Formula & Space group & Functional & Bulk elastic modulus [GPa] & experiment \\
\hline
Au5In & R32, no. 155 & PET-MAD-S 1.6 (machine-learned potential) & 104 & - \\
RuB & Immm & PET-OMAD-S (machine-learned potential) & 286 & RuB (P-6m2): bulk modulus 261 GPa (powder) \\
Cd2HgZnS4 & R3m, no. 160 & PBEsol & 64 & - \\
Ti4PdAg3 & P4/mmm, no. 123 & PBEsol & 138 & - \\
B4NP2As & R3m, no. 160 & GFN1-xTB (tight binding) & 189 & - \\
ScPdGa & P-6m2 & HSE06 & 109 & - \\
Sc2S2Te & Immm, no. 71 & PBEsol & 54 & - \\
AlGa3P2Bi2 & C2, no. 5 & PET-MAD-S 1.6 (machine-learned potential) & 58 & - \\